Within HSE06 hybrid DFT, ordered Ge0.875Si0.125 (Cm) is found to have a cell volume per atom of 22.6 Å³ per atom.
Within SevenNet-0 (machine-learned potential), Ta2O5 (Cmmm) (at 9 GPa) is found to have a cell volume per atom of 13.6 Å³ per atom. When Ta2O5 (Pmmm) at ambient pressure is measured, the volume is 12.73 Å³/atom (diffraction).
Within HSE06 hybrid DFT, Ti5MoCo4 (P4/mmm) (+1.5% biaxial strain in the (110) plane) is found to have a cell volume per atom of 13.6 Å³ per atom.
Y2RhSi2 (P4/mbm) was studied in r²SCAN-L, where its cell volume per atom equals 19.1 Å³ per atom.
Zn5SeTe4 (Imm2) was studied in PET-OMat-S (machine-learned potential), where its cell volume per atom equals 28.3 Å³ per atom.
CsMgI3 (P63/mmc) was studied in DFT (PBEsol), where its cell volume per atom equals 39.8 Å³ per atom.
ordered Cd0.75Zn0.25Se (I-42m) was studied in SevenNet-0 (machine-learned potential), where its cell volume per atom equals 28.3 Å³ per atom.
Within DFT (PBEsol), WSi3C4 (Amm2) is found to have a cell volume per atom of 11.1 Å³ per atom.
Within SCAN, Ti2MoAl5 (Pmmm) is found to have a cell volume per atom of 15.5 Å³ per atom.
Within DFT (PBEsol), ordered AlAs0.2Sb0.8 (R3m) is found to have a cell volume per atom of 27.9 Å³ per atom.
Within MS-B86bl, Sr3AsIBr2 (P4/mmm) is found to have a cell volume per atom of 38.4 Å³ per atom.
La2TaNb3Au4 (C222) was studied in HSEsol+SOC, where its cell volume per atom equals 21.1 Å³ per atom.
Ti2TaMoNb2C6 (C2) was studied in PET-MAD-S 1.6 (machine-learned potential), where its cell volume per atom equals 10.7 Å³ per atom.
Within HSE06 hybrid DFT, TaWRu4Ag2 (C2/m) is found to have a cell volume per atom of 14.7 Å³ per atom.
Gd3AlC (Pm-3m) was studied in SevenNet-0 (machine-learned potential), where its cell volume per atom equals 24.1 Å³ per atom.
Within bond-order (force field), ordered CdSe0.5Te0.5 (I-42d) (at 0.5 GPa) is found to have a cell volume per atom of 30.3 Å³ per atom.
Within PET-OMat-S (machine-learned potential), Pb5S4Te (R-3m) is found to have a cell volume per atom of 28.6 Å³ per atom.
Within r²SCAN+SOC, Ge2Si5C (Amm2) is found to have a cell volume per atom of 18.2 Å³ per atom.
Rb2PbZnF6 (Fm-3m) (at 5 GPa) was studied in DFT (PBEsol), where its cell volume per atom equals 16.2 Å³ per atom.
Within PET-OMat-S (machine-learned potential), Ti2AlSn (I-4m2) is found to have a cell volume per atom of 17.9 Å³ per atom.
Within optB88-vdW, HfS2 (Fd-3m) is found to have a cell volume per atom of 22.8 Å³ per atom.
GeAs2Te4 (R-3m) (+1.2% biaxial strain in the (0001) plane) was studied in rVV10, where its cell volume per atom equals 29.5 Å³ per atom.
CaSn2 (Fd-3m) was studied in DFT-LDA, where its cell volume per atom equals 27.0 Å³ per atom.
In3Al2P4Sb (Imm2) was studied in PET-OMAD-S (machine-learned potential), where its cell volume per atom equals 24.9 Å³ per atom.
Within DFT (PBEsol), YAuC2 (Amm2) (remark: doubtful: it relaxed to a cell whose proportions differ from the given one's by over 8%) is found to have a cell volume per atom of 14.1 Å³ per atom.
Within DFT (PBEsol), Ti3In (Pm-3n) is found to have a cell volume per atom of 17.4 Å³ per atom.
La3Te2S (C2/m) was studied in DFT (PBEsol), where its cell volume per atom equals 29.7 Å³ per atom.
Within DFT (PBEsol), CdIr2Sn2 (P-3m1) (+3% biaxial strain in the (0001) plane) is found to have a cell volume per atom of 19.8 Å³ per atom.
InGa2Al2As5 (Imm2) was studied in DFT (PBEsol), where its cell volume per atom equals 23.8 Å³ per atom.
Within DFT-LDA, Ti2NiPdGa2 (P-6m2) (at 12 GPa) is found to have a cell volume per atom of 12.8 Å³ per atom.
Within MACE-MPA-0+D3(BJ) (machine-learned potential), wolframite-type NiMoO4 (-1% biaxial strain in the (001) plane) (remark: not the ground state) is found to have a cell volume per atom of 10.8 Å³ per atom.
Within MACE-MPA-0 (machine-learned potential), Ag2HgGeS2Te2 (C2) (-4.5% uniaxial strain along [010]) is found to have a cell volume per atom of 28.0 Å³ per atom.